DFT results

Compound, Space group, System, Functional, Result, experimental value
CN4Si2, P2_1/m, -, PBEsol, unit-cell parameter a 7.194 Å; unit-cell edge length b 2.757 Å; cell length c 7.288 Å; density ρ 3.273 g/cm³; average distance from each atom to its closest neighbor 1.576 Å; angle between the a and c axes of the conventional cell 119.3 °, -
Ba2YInSe5, Cmc21, +3% biaxial strain in the (001) plane, r2SCAN, unit-cell parameter a 4.417 Å; unit-cell edge length b 19.57 Å; cell length c 13.05 Å; density ρ 5.140 g/cm³; average distance from each atom to its closest neighbor 2.822 Å; shortest Se–X distance (X in the first shell) 2.531 Å, "Ba2YInSe5 (Cmc21): a = 4.252, b = 18.74, c = 13.271 Å (153 K, diffraction, on the paper's own axes)"
Fe6LuSn6, P6/mmm, -, PBE, unit-cell parameter a 5.401 Å; cell length c 8.927 Å, -
Ba4GeIn2Mg2Si3, Fmm2, -1% uniaxial strain parallel to [001], PBEsol, unit-cell parameter a 9.169 Å; unit-cell edge length b 9.897 Å; cell length c 15.67 Å; density ρ 4.599 g/cm³; average distance from each atom to its closest neighbor 2.933 Å; shortest Ba–X distance (X in the first shell) 3.580 Å, -
Cs3FeO3Rb, P-1, -, PBE+U, unit-cell parameter a 7.110 Å; unit-cell edge length b 7.112 Å; cell length c 10.10 Å, -
Cu2GeSiSr2, Pmm2, +1% (001) biaxial strain, PBEsol, unit-cell parameter a 4.152 Å; unit-cell edge length b 4.653 Å; cell length c 7.052 Å; density ρ 4.913 g/cm³; average distance from each atom to its closest neighbor 2.658 Å; shortest Sr–X distance (X in the first shell) 3.256 Å, -
CN2Ti3, C2/m, -1% (001) biaxial strain, PBEsol, unit-cell parameter a 15.40 Å; unit-cell edge length b 2.966 Å; cell length c 5.207 Å; density ρ 5.428 g/cm³; average distance from each atom to its closest neighbor 2.098 Å; shortest C–X distance (X in the first shell) 2.092 Å, -
α-Li3N, -, +0.5% uniaxial strain parallel to [0001], PBEsol, unit-cell parameter a 3.608 Å; cell length c 3.868 Å; density ρ 1.326 g/cm³; average distance from each atom to its closest neighbor 2.009 Å; shortest N–X distance (X in the first shell) 1.934 Å; distance from nitrogen to the furthest atom in its first coordination sphere 2.083 Å, "unstrained Li3N (P6/mmm): density = 1.28 g/cm³; unstrained Li3N (α, P6/mmm): a = 3.648, c = 3.875 Å"
TiO2(B), C2/m, +1.2% biaxial strain in the (010) plane, PBEsol, unit-cell parameter a 12.32 Å; unit-cell edge length b 3.698 Å; cell length c 6.616 Å; density ρ 3.680 g/cm³; average distance from each atom to its closest neighbor 1.855 Å; shortest Ti–X distance (X in the first shell) 1.774 Å, "TiO2 (C2/m): a = 12.179, b = 3.741, c = 6.525 Å (powder, diffraction, on the paper's own axes); unstrained TiO2 (TiO2(B), monoclinic, C2/m): density = 3.73 g/cm³"
In2Te3, Imm2, +1% uniaxial strain parallel to [001], PBE, unit-cell parameter a 4.456 Å; unit-cell edge length b 13.38 Å; cell length c 6.451 Å; density ρ 5.288 g/cm³; average distance from each atom to its closest neighbor 2.808 Å; shortest Te–X distance (X in the first shell) 2.768 Å, "unstrained In2Te3 (fcc, F-43m): density = 5.78 g/cm³"
Cu3MgPdV3, P4mm, +2.4% (001) biaxial strain, PBEsol, unit-cell parameter a 3.856 Å; cell length c 7.218 Å; density ρ 7.336 g/cm³; average distance from each atom to its closest neighbor 2.562 Å; shortest Mg–X distance (X in the first shell) 2.562 Å; distance from magnesium to the furthest atom in its first coordination sphere 2.782 Å, -
ordered Hf0.5Zr0.5O2, P2_1/m, -0.8% (001) biaxial strain, PBEsol, unit-cell parameter a 5.112 Å; unit-cell edge length b 3.542 Å; cell length c 7.183 Å; density ρ 8.522 g/cm³; average distance from each atom to its closest neighbor 2.065 Å; shortest Zr–X distance (X in the first shell) 2.069 Å, -